Task: estimate the DFT-HSE06 result for cubic Cs₂RbAuF₆ (space group Fm3̄m) (remark: doubtful: a missing or small moment may come from starting with too little spin, or none).
Answer: computed energy band gap 0.00 eV

Task: estimate the DFT-PBEsol result for cubic molybdenum dioxide (space group Pa3̄) (+2.4% shear strain between [001] and [110]).
Answer: computed energy band gap 0.00 eV

Q: What does DFT-HSE06 give for tetragonal strontium hafnate (space group I4/mcm) (+0.75% uniaxial strain along [110])?
A: The computed energy band gap is 5.61 eV.
As measured, unstrained SrHfO3 (cubic perovskite, Pm-3m) has a band gap of 6.1 eV.

Task: estimate the HSE12s result for orthorhombic IrAgPtNiAl₄ (space group Pmmm).
Answer: computed energy band gap 0.00 eV

Q: What does PBEsol+DMFT give for NbFeIrNi (space group Pmmm) (-3% biaxial strain in the (001) plane)?
A: The computed energy band gap is 0.00 eV.

Task: estimate the r2SCAN+D3(BJ)+SOC result for orthorhombic Sr₃C (space group Cmme) (at 1 GPa).
Answer: computed energy band gap 0.00 eV

Q: What does DFT-HSE06 give for rhombohedral Rb₂K₂ZnP₂ (space group R3̄m) (+3.6% uniaxial strain along [1-100], other dimensions held)?
A: The computed energy band gap is 1.37 eV.

Task: estimate the r2SCAN+D3(BJ) result for monoclinic Ti₄SnS₁₀ (space group C2/m) (+2.4% biaxial strain in the (001) plane).
Answer: computed energy band gap 0.49 eV

Q: What does GW (G0W0@PBEsol) give for orthorhombic HfSi₆C₇ (space group Imm2)?
A: The computed energy band gap is 1.48 eV.

Task: estimate the DFT-r2SCAN result for rhombohedral InGaCdO₄ (space group R3m) (on the lattice of InGaZnO4).
Answer: computed energy band gap 1.62 eV

Q: What does HSE06+D3 give for hexagonal antimony trifluoride (space group P6₃) (at 4 GPa)?
A: The computed energy band gap is 5.57 eV.
Measurements on SbF3 (Ama2) at ambient pressure find an optical gap of 4.3 eV (UV-vis-NIR absorption edge).

Q: What does DFT-HSE06 give for rock-salt aluminum nitride (-2% uniaxial strain along [110])?
A: The computed energy band gap is 6.07 eV.
Experiment gives unstrained AlN (phase not stated) a band gap of 6.2 eV (extrapolated to 0 K, Varshni fit).

Task: estimate the PBEsol+DMFT result for cubic MgLa₃Ru (space group Pm3̄m) (-0.5% biaxial strain in the (001) plane).
Answer: computed energy band gap 0.00 eV

Q: What does DFT (LDA) give for orthorhombic Y₄SnPTe₂ (space group Imma)?
A: The computed energy band gap is 0.00 eV.

Q: What does DFT-PBEsol give for rhombohedral PtP (space group R3̄m) (-4.5% biaxial strain in the (0001) plane)?
A: The computed energy band gap is 0.00 eV.

Q: What does N12 give for Na2BeSnP2 (space group P3m1)?
A: The computed energy band gap is 0.79 eV.

Task: estimate the DFT-r2SCAN result for orthorhombic BaLuCuTe₃ (space group Cmcm).
Answer: computed energy band gap 0.80 eV

Q: What does vdW-DF2 give for rhombohedral BaAl₂ZrO₆ (space group R3̄)?
A: The computed energy band gap is 3.53 eV.

Task: estimate the DD-r2SCANH result for monoclinic ordered Mg₀.₅Zn₀.₅S₀.₅Se₀.₅ (space group Pm) (+0.8% biaxial strain in the (001) plane).
Answer: computed energy band gap 3.72 eV

Q: What does DFT-HSE06 give for ZrO2 (space group Pnma) (on the lattice of TiO2)?
A: The computed energy band gap is 6.21 eV.
In the lab, unstrained ZrO2 (phase not stated) shows a band gap of 5.8 eV.

Q: What does DFT (LDA) give for trigonal NbTi₂SSe₅ (space group P3m1)?
A: The computed energy band gap is 0.00 eV.

Q: What does DFT-HSE06 give for monoclinic ordered Cu₂ZnSi₀.₅Ge₀.₅S₄ (space group C2) (+2% uniaxial strain along [010])?
A: The computed energy band gap is 2.34 eV.

Q: What does DFT-r2SCAN give for monoclinic ordered Hf₀.₂₅Zr₀.₇₅Se₃ (space group Cm) (-3% uniaxial strain along [010])?
A: The computed energy band gap is 0.39 eV.

Task: estimate the SCAN+rVV10 result for triclinic CsSnS₃ (space group P1̄).
Answer: computed energy band gap 2.06 eV
Experimentally, CsSnS3 (P-1) has a band gap of 2.44 eV (triclinic).